crystal; space group; case; functional; remark; result; measured
TiSeTe; #156; -; PBE+D3(BJ); -; atomic volume 23.0 Å^3/atom; -
α-silicon nitride; -; (0001) biaxial strain, ε = -0.5%; HSE06@PBE; -; computed direct gap E_g,dir 6.267 eV; unstrained Si3N4 (P31c): optical gap 5.6 eV (powder, diffuse reflectance edge)
Ga2InN3; #156; -; SCAN; -; electron effective mass m* 0.10 m₀; -
ordered HfSnS3.5Se0.5; #8; -; DFT (r2SCAN); doubtful; hole conductivity effective mass (directional harmonic mean) 0.715 m₀; -
BiAlPAs; Pmm2; -; RPBE; doubtful; electronic DOS in a window of about ±0.2 eV centered on the Fermi energy 0.160 states/eV per atom; -
ordered MgSe0.4Te0.6; #166; -; PET-MAD-S 1.6 (machine-learned potential); -; formation energy -1.15 eV/atom; -
hexagonal close-packed ruthenium metal; -; pressure: 8 GPa; PET-MAD-S 1.6 (machine-learned potential); -; atomic volume 13.1 Å^3/atom; Ru (P63/mmc) at ambient pressure: volume 13.55 Å³/atom (diffraction)
PdPtSi2; #31; strained +1.12% in shear between [001] and [100]; DFT (PBEsol); -; "average distance from each atom to its closest neighbor 2.423 Å; minimum first-shell coordination distance d_min of Pt 2.432 Å; maximum distance from Pt to its first-shell neighbors 2.901 Å"; -
NaAgBr2; #166; -; PET-MAD-S 1.6 (machine-learned potential); -; formation energy -1.22 eV/atom; -
Sc3Al2N5; R-3m; -; PET-OMat-S (machine-learned potential); -; atomic volume 10.3 Å^3/atom; -
ordered Cd0.5Zn0.5Se; #156; -; DFT (PBE); -; "crystal density 5.219 g/cm³; average distance from each atom to its closest neighbor 2.539 Å; lattice constant a 4.210 Å; c 6.959 Å; average of the 4 shortest interatomic distances from the Se site 2.591 Å"; -
ordered Ga1.5Al0.5BN3; #8; -; DFT (PBEsol); -; electron effective mass m* 0.39 m₀; -
PbSnAg2I6; #83; -; PET-OMAD-S (machine-learned potential); -; lowest zone-centre optic mode frequency (negative when imaginary) -72.22 1/cm; -
Al7As4Sb3; #160; (0001) biaxial strain, ε = -0.5%; DFT (LDA); -; "hole conductivity effective mass (directional harmonic mean) 0.290 m₀; strain-induced change in total energy 0.554 meV per atom; mean biaxial stress (tension positive) -0.722 GPa"; -
NbTe2 (niobium ditelluride); -; two-dimensional structure; DFT (PBE); -; WF 4.99 eV; -
InGaN2; P3m1; -1% uniaxial strain along [11-20]; DFT (PBEsol); without LO-TO splitting; ω_max(Γ) 649 1/cm; -
tetragonal strontium stannate; -; -; HSE06@PBE; -; computed band gap E_g 2.98 eV; SrSnO3 (Pnma): band gap 3.9 eV (powder, 295 K, UV-Vis-NIR reflectance)
ordered SrHf0.5Zr0.5O3; #225; -; DFT (PBE); doubtful; hole conductivity effective mass (directional harmonic mean) 1.289 m₀; -
tetragonal magnesium orthotitanate; -; -; DFT (PBE); doubtful; hole conductivity effective mass (directional harmonic mean) 1.528 m₀; -
Ni7CoSi4; #164; -; revPBE; -; electronic DOS in a window of about ±0.4 eV centered on the Fermi energy 0.605 states/eV per atom; -
ordered Ta0.5Nb0.5; #65; -; DFT (PBEsol); -; atomic volume 17.6 Å^3/atom; -
Sn2Al2FeMn; #115; (001) plane strained biaxially by -3.6%, remaining dimensions unchanged; AM05; -; computed band gap E_g 0.00 eV; -
ordered Hf0.2Ti0.8N; #71; pressure: 8 GPa; PBE+SOC; -; electronic DOS in a window of about ±0.2 eV centered on the Fermi energy 0.401 states/eV per atom; -
CuNi2Co; #160; -; DFT (PBEsol); -; atomic volume 10.6 Å^3/atom; -
Sc5Zr3Si8; #5; -; DFT (PBE); -; "crystal density 4.176 g/cm³; average distance from each atom to its closest neighbor 2.603 Å; lattice constant a 8.390 Å; cell parameter along the b axis 9.928 Å; c 7.797 Å; angle β between the conventional lattice vectors a and c 117.7 deg"; -
L12 Rh3Nb; -; -; MACE-MPA-0 (machine-learned potential); -; K_0 265 GPa; -
PbCsBr2Cl; #123; (110) biaxial strain, ε = -1%; DFT (LDA); -; "strain-induced change in total energy 0.959 meV per atom; mean biaxial stress (tension positive) -0.422 GPa"; -
NbGaCs4Br12; #166; -; PET-OMAD-S (machine-learned potential); -; atomic volume 34.0 Å^3/atom; -
HfSiO4 (hafnium orthosilicate); #65; (100) biaxial strain, ε = +2.4%; HSE06@PBE; -; computed direct gap E_g,dir 3.793 eV; -
NiPtCo2; #65; -0.75% axial strain in the [001] direction; EAM (force field); -; atomic volume 11.7 Å^3/atom; -
HgZnSe2; P3m1; -; DFT (PBE); -; lowest zone-centre optic mode frequency (negative when imaginary) 31.92 1/cm; -
Zn2NbZr; #38; -; PET-OMat-S (machine-learned potential); -; atomic volume 17.7 Å^3/atom; -